Computed values

We ran PET-OMat-S (machine-learned potential) on AlB7N8 [P3m1] ((0001) in-plane biaxial strain of +0.5%) and found that its volume per atom is 7 Å3/atom.
We ran DFT-HSE06 on InBiS2 [C2/m] and found that its volume per atom is 26 Å3/atom.
Experimentally, unstrained MgAu2F8 (P21/c) has a volume of 14.02 Å³/atom (diffraction). We ran HSE06+D3(BJ) on MgAu2F8 [C2/m] ((001) in-plane biaxial strain of -3%) and found that its volume per atom is 13 Å3/atom.
When Mg2Cd5Te7 [R3m] is calculated with DFT-HSE06, the volume per atom is 35 Å3/atom.
When ScVSi [P4/nmm] is calculated with optB88-vdW, the volume per atom is 17 Å3/atom.
Experimentally, MoN (P63mc) has a volume of 10.01 Å³/atom (diffraction). We ran mBEEF on molybdenum mononitride [Pm-3m] and found that its volume per atom is 11 Å3/atom.
We ran PET-OMat-S (machine-learned potential) on Mg2ZrIn [P4/mmm] and found that its volume per atom is 22 Å3/atom.
When Ni6In2N [Fm-3m] is calculated with DFT-r2SCAN, the volume per atom is 12 Å3/atom.
When Ta4Pt3 [P6/mmm] is calculated with PET-OMat-S (machine-learned potential), the volume per atom is 17 Å3/atom.
Experiment gives unstrained CsPbBr3 (Pnma) a volume of 39.66 Å³/atom (293 K, diffraction). We ran MACE-MPA-0+D3(BJ) (machine-learned potential) on CsPbBr3 [R-3c] (+3% biaxial strain in the (0001) plane) and found that its volume per atom is 42 Å3/atom.
We ran DFT-HSE06 on LaCuAl2Ga [I4mm] (+1.5% biaxial strain in the (001) plane) and found that its volume per atom is 20 Å3/atom.
When TiAu5 [Cmmm] is calculated with HISS, the volume per atom is 17 Å3/atom.
When Cs3Au2Br [Immm] (at 2 gigapascals) is calculated with vdW-DF3-opt2, the volume per atom is 41 Å3/atom.
We ran DFT-r2SCAN on MgCdSnSeS2 [Cm] and found that its volume per atom is 22 Å3/atom.
In the lab, AlN (P63mc) at ambient pressure shows a volume of 10.43 Å³/atom (diffraction). When cubic aluminum nitride [F-43m] (at 16 gigapascals) is calculated with DFT-PBEsol, the volume per atom is 10 Å3/atom.
Measurements on unstrained BAs (F-43m) find a volume of 13.63 Å³/atom (diffraction). When cubic BAs [F-43m] (+1% uniaxial strain along [001]) is calculated with SCAN+rVV10, the volume per atom is 14 Å3/atom.
When ZrSnS3Se [P3m1] is calculated with rVV10, the volume per atom is 24 Å3/atom.
We ran DFT-PBEsol on LiMgIrSn [F-43m] and found that its volume per atom is 16 Å3/atom.
We ran r2SCAN+D3(BJ) on N4I3BrCl4 [P-1] and found that its volume per atom is 31 Å3/atom.
We ran WC on Y2AsN [P4/mmm] (at 2.5 gigapascals) and found that its volume per atom is 19 Å3/atom.
As measured, unstrained InN (P63mc) has a volume of 15.39 Å³/atom (diffraction). When cubic indium nitride ((110) in-plane biaxial strain of -3%) is calculated with vdW-DF3-opt1, the volume per atom is 15 Å3/atom.
When BaSrAg2P2 [P-3m1] ((0001) in-plane biaxial strain of -2.4%) is calculated with PET-MAD-S 1.6 (machine-learned potential), the volume per atom is 24 Å3/atom.
When Zn2Cd4SeTe5 [P3m1] is calculated with revPBE0, the volume per atom is 33 Å3/atom.
Measurements on unstrained MoO3 (Pnma) find a volume of 12.69 Å³/atom (diffraction). When epsilon-molybdenum(VI) oxide ((001) in-plane biaxial strain of +3%) is calculated with rVV10, the volume per atom is 13 Å3/atom.